Computed values

Sc3GaO (Pmmm, orthorhombic)
functional: DFT-r2SCAN
average volume per atom: 16.8 Å³/atom

1T-palladium diselenide, -2% uniaxial strain along [0001]
functional: DFT-r2SCAN
average volume per atom: 20.2 Å³/atom
experiment: unstrained PdSe2 (Pbca): volume 21.20 Å³/atom (diffraction)